DFT results

| Compound | Space group | Case | experiment | Functional | Remark | Volume per atom [Å³/atom] |
|---|---|---|---|---|---|---|
| cubic Al<sub>3</sub>Te<sub>4</sub> | #227 | - | - | r2SCAN | - | 28 |
| Ti<sub>2</sub>CS MAX phase | - | at 8 GPa | Ti2CS (P63/mmc) at ambient pressure: volume = 12.49 Å³/atom (diffraction) | revTPSS | - | 12 |
| monoclinic SnGe<sub>2</sub>SiO<sub>8</sub> | #12 | -1% uniaxial strain along [001] | - | PBEsol | - | 10 |
| orthorhombic AlGaSc<sub>2</sub>N<sub>4</sub> | #44 | +1% uniaxial strain along [010] | - | MACE-MPA-0+D3(BJ) (machine-learned potential) | - | 10 |
| TiSO5 | Pnma | -1.6% biaxial strain in the (001) plane | unstrained TiSO5 (Pnma): volume = 12.95 Å³/atom (298 K, diffraction) | PET-OMAD-S (machine-learned potential) | - | 13 |
| tetragonal CuS | #131 | - | CuS (P63/mmc): volume = 16.97 Å³/atom (diffraction) | PBE | - | 18 |
| monoclinic ordered Ge<sub>0.5</sub>Si<sub>0.5</sub>O<sub>2</sub> | #4 | +1.5% uniaxial strain along [100] | - | MACE-MPA-0+D3(BJ) (machine-learned potential) | - | 16 |
| hexagonal Co<sub>2</sub>RbCs<sub>2</sub>F<sub>9</sub> | #194 | - | - | PBE+U | - | 18 |
| orthorhombic MoCr<sub>2</sub>TaN<sub>4</sub> | #25 | - | - | SevenNet-0 (machine-learned potential) | - | 10 |
| rhombohedral Mo<sub>4</sub>Te<sub>3</sub> | #166 | - | - | PBE+D3(BJ) | - | 19 |
| tetragonal NbZr<sub>2</sub>Hf<sub>2</sub>N<sub>5</sub> | #139 | +1% biaxial strain in the (110) plane | - | PET-OMat-S (machine-learned potential) | - | 12 |
| Hg6S2Se3Te | P3m1 | -2% biaxial strain in the (0001) plane | - | LDA | - | 27 |
| rhombohedral WSnLi<sub>2</sub>O<sub>6</sub> | #146 | - | - | PET-OMat-S+D3(BJ) (machine-learned potential) | - | 11 |
| CaF2 | Fm-3m | - | volume = 13.59 Å³/atom (diffraction) | PBE | - | 14 |
| cubic perovskite PbCsF<sub>3</sub> | - | - | volume = 21.77 Å³/atom (diffraction) | r2SCAN | - | 23 |
| tetragonal ordered Sn<sub>0.5</sub>Si<sub>0.5</sub>O<sub>2</sub> | #113 | +0.75% biaxial strain in the (001) plane | - | MACE-MPA-0 (machine-learned potential) | - | 10 |
| Sr2CrReO6 | Fm-3m | -3.6% biaxial strain in the (111) plane | - | PBEsol | doubtful | 11 |
| monoclinic ordered Ga<sub>0.5</sub>Al<sub>0.5</sub>N | #8 | - | - | MACE-MPA-0 (machine-learned potential) | - | 11 |
| In5P3Sb2 | I-4m2 | - | - | PBE | - | 31 |
| rhombohedral ordered Ga<sub>0.5</sub>In<sub>1.5</sub>O<sub>3</sub> | #146 | - | - | LDA | - | 12 |
| monoclinic V<sub>2</sub>TiHfO<sub>8</sub> | #8 | -1.2% biaxial strain in the (010) plane | - | PET-OMat-S (machine-learned potential) | - | 12 |
| M-YTaO4 | C2/c | - | YTaO4 (P2/c): volume = 12.22 Å³/atom (diffraction) | PBE | - | 13 |
| tetragonal TiSnSr<sub>2</sub>O<sub>6</sub> | #87 | -1.5% biaxial strain in the (100) plane | - | LDA | - | 12 |
| 51R-SiC | R3m | - | volume = 10.34 Å³/atom (51-layer polytype, diffraction) | Vashishta (force field) | - | 10 |
| cubic BiInCu<sub>4</sub> | #216 | - | - | WC | - | 16 |
| CaSnZr2O6 | P4/mmm | - | - | SevenNet-l3i5 (machine-learned potential) | - | 15 |
| monoclinic MoZrN<sub>2</sub> | #12 | -0.8% biaxial strain in the (001) plane | - | PBEsol | - | 11 |
| tetragonal OsO<sub>2</sub> | #136 | - | volume = 10.75 Å³/atom (diffraction) | PET-MAD-S 1.6 (machine-learned potential) | - | 11 |
| monoclinic CsGeI<sub>3</sub> | #11 | - | CsGeI3 (R3m): volume = 42.79 Å³/atom (293 K, diffraction) | PBE | - | 49 |
| rhombohedral ordered ZnSe<sub>0.5</sub>Te<sub>0.5</sub> | #160 | - | - | rev-vdW-DF2 | - | 26 |
| Cs2BaZrS4 | P-3m1 | - | - | PBE | - | 31 |
| tetragonal Bi<sub>2</sub>Ti<sub>2</sub>Sr<sub>2</sub>OF<sub>2</sub> | #139 | - | - | BLYP | - | 22 |